Simulation summary

ordered AlSb0.25As0.75 (P-43m) by LAK → computed band gap 1.42 eV
(10-10) Ta2NbN3 surface (P-62c), slab thickness = 9.1 Å by r2SCAN → computed band gap 0.00 eV
(010) baddeleyite-type NbNO surface (P21/c), slab thickness = 7.5 Å by HSE06@PBE → computed band gap 1.91 eV [observed: NbNO (P21/c): band gap 2.1 eV (film)]
(11-20) wurtzite magnesium telluride surface, slab thickness = 9.1 Å by r²SCAN+rVV10 → computed band gap 3.30 eV [observed: bulk MgTe (β, wurtzite, P63mc): band gap 3.49 eV (direct)]
Cd2TeSe (Cm) by PBE → computed band gap 0.40 eV
ordered Al0.5Ga0.5N (P3m1) by GW (G0W0 from PBE) → computed band gap 4.31 eV
(010) GaAl2P3 surface (Imm2), slab thickness = 11.6 Å by HSE06@PBE → computed band gap 1.96 eV
Ga2AlAs2Sb (Pmn21), (100) surface, 6.2 Å film by HSE06@PBE → computed band gap 0.67 eV
ScGe2SbSe5 (P3m1), sheet, 1 layer by LDA → computed band gap 0.73 eV
(11-20) CoAg surface (R-3m), slab thickness = 8.1 Å by revPBE → computed band gap 0.00 eV
ordered SnS0.75Se1.25 (Pm) by PBE+D3(BJ) → computed band gap 0.55 eV
(11-20) thallium bismuth telluride surface (R-3m), slab thickness = 9.0 Å by HSE06@PBE → computed band gap 1.01 eV
BiSb3Te6 (Cm) by PBEsol+D3(BJ) → computed band gap 0.00 eV [observed: BiSb3Te6 (alloy, R-3m): band gap 0.17 eV (FTIR absorption edge)]
(11-20) Sc2CSe surface (R3m), slab thickness = 5.7 Å by PBE0 → computed band gap 2.09 eV
Ge2CO2 (I-4m2) by PBE0@PBE → computed band gap 3.57 eV
NbW2S5Se (Cm) by rev-vdW-DF2 → computed band gap 0.00 eV